DFT results

We ran PBEsol on sodium zinc arsenate (I-4, #82) and found that its E_f is -1.5 eV atom⁻¹.
When HfSeHI (Cm, #8) is calculated with SevenNet-l3i5+D3(BJ) (machine-learned potential), the volume per atom is 20 Å³ per atom.
When CsPbCO3F (P-6m2, #187) (biaxially strained by +1% in the (0001) plane) is calculated with r2SCAN, the volume per atom is 18 Å³ per atom. Experiment gives unstrained CsPbCO3F (P-6m2) a volume of 18.35 Å³/atom (293 K, diffraction).
We ran vdW-DF-C09 on WIn2AsO8 (Cmmm) (on the lattice of WIn2SbO8) and found that its computed band gap is 0.0 eV.
We ran MACE-MPA-0 (machine-learned potential) on In3AlPAs3 (R3m, #160) and found that its volume per atom is 27 Å³ per atom.
We ran r2SCAN+D3(BJ) on Zr4P2Se3S (Pm, #6) and found that its wavenumber of the lowest-lying optical phonon at the Brillouin zone centre (negative if imaginary) is 91.64 cm-1.
We ran AM05 on Mg2CdO3 (P-6m2, #187) (remark: doubtful: it includes the strain energy of another functional's geometry) and found that its E_f is -2.0 eV atom⁻¹.
We ran MS-B86bl on BaRuN (P42/mmc, #131) (remark: doubtful: it includes the strain energy of another functional's geometry) and found that its E_f is -0.1 eV atom⁻¹.
We ran PBEsol on HfRhPtIn (I-4m2, #119) and found that its bulk modulus B_0 is 193 GPa.
We ran HSE06 on Ga2Al5As2Sb5 (R3m, #160) (+1.2% [0001] uniaxial strain) and found that its avg. transverse strain ε_T is -0.232 %.
When BiIn (P4/mmm) is calculated with PBEsol, the volume per atom is 29 Å³ per atom. Experimentally, BiIn (P4/nmm) has a volume of 29.88 Å³/atom (diffraction).
We ran PBEsol on HP3-silicon disulfide and found that its volume per atom is 22 Å³ per atom. Measurements on it find a volume of 21.34 Å³/atom (diffraction).
We ran r2SCAN on ScZr4Zn (Cmmm) (on the lattice of ScZr4Mg) (remark: without LO-TO splitting) and found that its highest Γ-point phonon frequency is 199 cm-1.
When Sc2RhZn (Fm-3m, #225) is calculated with r2SCAN, the volume per atom is 17 Å³ per atom.
We ran HLE16 on Be2TeSe (Cmmm, #65) (remark: doubtful) and found that its m_e* is 0.47 m_0.
When NbCu (P63/mmc) is calculated with PBEsol, the wavenumber of the lowest-lying optical phonon at the Brillouin zone centre (negative if imaginary) is 139.8 cm-1.
When CoCu2In2 (P3m1, #156) (under 16 GPa pressure) is calculated with r2SCAN (remark: doubtful), the volume per atom is 15 Å³ per atom.
When MgTaF6 (Fm-3m, #225) is calculated with PET-OMat-S (machine-learned potential), the bulk modulus B_0 is 76 GPa.
We ran r2SCAN+rVV10 on Pb2S3 (C2/m, #12) and found that its volume per atom is 27 Å³ per atom.
When MgCuAgSiSe4 (I-4, #82) is calculated with r2SCAN+SOC, the E_f is -0.6 eV atom⁻¹.
When Zn4SSe3 (P3m1) is calculated with PBEsol, the computed band gap is 1.3 eV.
We ran TM on Hf2Zr3VN6 (P-62m, #189) and found that its volume per atom is 11 Å³ per atom.
When InGaS2Te (Cc) is calculated with HSE06, the computed band gap is 2.4 eV.
When TaCu2Al (P4/mmm) is calculated with PBEsol (remark: without LO-TO splitting), the highest Γ-point phonon frequency is 295 cm-1.